Computed values

PrFeSi2 in Cmcm by PBEsol+DMFT → largest lasting moment of a d shell in the paramagnet 0.324 μB, largest instantaneous moment of a d shell 1.703 μB, mass enhancement of the quasiparticles 1.299
Hf$_{2}$Sn$_{2}$S$_{2}$Se$_{5}$Te in P3m1, trigonal, 2 + 2 superlattice by r2SCAN-L → density of states within about 0.4 eV of the Fermi level 0.126 states/eV per atom
ScAlN$_{2}$ in Pmc2$_{1}$, orthorhombic by DFT-HSE06 → median energy of the optical transitions 7.714 eV
HfTiWAl$_{2}$Ga in P2/m, monoclinic, 2 + 2 superlattice by PET-OMat-S (machine-learned potential) → volume 16.9 Å³ per atom
BSi$_{2}$As in I$\bar{4}$2d, tetragonal by MS2 → computed band gap 0.40 eV
SrCaAu2Zn2 in P21/c, 2 + 2 superlattice by DFT-HSE06 → energy of formation -0.56 eV per atom
Au2InSn in P-6m2, 3 + 3 superlattice by PET-OMAD-S (machine-learned potential) → volume 22.2 Å³ per atom
Cr2Co2SiGe in P-6m2, 3 + 3 superlattice by DFT-PBEsol → net moment 0.69 μB per atom
KO in Cmce, orthorhombic by mBEEF → median energy of the optical transitions 9.769 eV
BaAu$_{2}$AlGa in P2$_{1}$/m, monoclinic, 2 + 2 superlattice by DFT-r2SCAN → density 9.139 g/cm³, mean distance to the nearest neighbour 2.785 Å, lattice constant a 9.291 Å, lattice constant b 4.635 Å, lattice constant c 10.60 Å, β of the conventional cell 90.09 °
InAu$_{2}$Bi in Amm2, orthorhombic by DFT (LDA) → computed band gap 0.00 eV
Y$_{2}$MoO$_{2}$ in I4/mmm, tetragonal by rMS-RPBEl → net moment 0.80 μB per atom
Sn2Pb2TeSSe2 in Cm, m/n superlattice, m = 1, n = 1 by rev-vdW-DF2 (remark: doubtful) → hole mass (harmonic mean over directions) 0.174 m_e
InBiV$_{2}$O$_{8}$ in I$\bar{4}$, tetragonal, 1 + 1 superlattice by HSE06+BSE → binding energy of the lowest direct exciton 0.699 eV, energy of the lowest bright exciton 2.828 eV, onset of strong absorption (10 per μm) 2.776 eV, reflectance at 589 nm 20.70 %, refractive index at 589 nm 2.670
TaNb$_{2}$WGa$_{2}$ in P4mm, tetragonal, 1 + 1 superlattice by OFR2 → volume 16.4 Å³ per atom
LaScPd2In2 in P-3m1 by DFT-r2SCAN → density of states within about 0.4 eV of the Fermi level 0.630 states/eV per atom
TaNbCo$_{8}$Cu$_{2}$ in P$\bar{4}$m2, tetragonal, 1 + 1 superlattice by DFT-r2SCAN → density 9.988 g/cm³, mean distance to the nearest neighbour 2.468 Å, lattice constant a 4.683 Å, lattice constant c 6.614 Å, mean distance from Nb to its 16 nearest neighbours 2.779 Å, mean distance from Ta to its 16 nearest neighbours 2.770 Å
In$_{2}$SbAs in Cm, monoclinic by DFT-r2SCAN → computed band gap 0.00 eV [measured: InAs0.50Sb0.50 (alloy, zinc blende, F-43m): band gap = 0.11 eV (film, 5 K, magneto-infrared transmission)]
Hf$_{3}$Zr$_{3}$MnInBi in P$\bar{6}$, hexagonal, 1 + 1 superlattice by WC → density of states within about 0.4 eV of the Fermi level 0.996 states/eV per atom
ZrTiIr in Imma by DFT-r2SCAN → volume 17.5 Å³ per atom
HfTaTeSSe$_{2}$ in Pm, monoclinic, 2 + 2 superlattice by rVV10 → density of states within about 0.4 eV of the Fermi level 0.474 states/eV per atom
B2 PdAl in Pm$\bar{3}$m, cubic by PET-OMat-S (machine-learned potential) → bulk modulus 148 GPa
RbBrCl2 in R-3m by DFT-PBEsol → volume 29.6 Å³ per atom
MnCo3Al4 in P4/mmm by DFT (LDA) → net moment 0.21 μB per atom
MnP-type PdSi in Pnma by SCAN (remark: doubtful: it includes the strain energy of another functional's geometry) → energy of formation -0.58 eV per atom [measured: formation enthalpy = -54 kJ/mol]
MnFeCoGa in Pmm2, 2 + 2 superlattice by PET-OMat-S (machine-learned potential) → energy of formation -0.13 eV per atom
Bi$_{4}$Se$_{2}$S in R$\bar{3}$m, rhombohedral by DFT (LDA) (remark: doubtful: it includes the strain energy of another functional's geometry) → energy of formation -0.27 eV per atom
LiLa2AuO2TeS in Pm, 2 + 2 superlattice by DFT-HSE06 (remark: doubtful: it includes the strain energy of another functional's geometry) → energy of formation -2.28 eV per atom
eta-Fe$_{2}$C by DFT-PBEsol → net moment 0.99 μB per atom [measured: Fe2C (χ, C2/c): saturation moment per atom = 1.17 μB]
La$_{2}$FeRuGe$_{2}$ in P2$_{1}$/m, monoclinic, 2 + 2 superlattice by DFT (LDA) (remark: doubtful: it includes the strain energy of another functional's geometry) → energy of formation -0.61 eV per atom
Nb$_{2}$SiB in P6$_{3}$/mmc, hexagonal by BEEF-vdW → energy of formation -0.55 eV per atom
CsAg$_{2}$I$_{2}$Br in Cmcm, orthorhombic by DFT-r2SCAN → energy of formation -0.98 eV per atom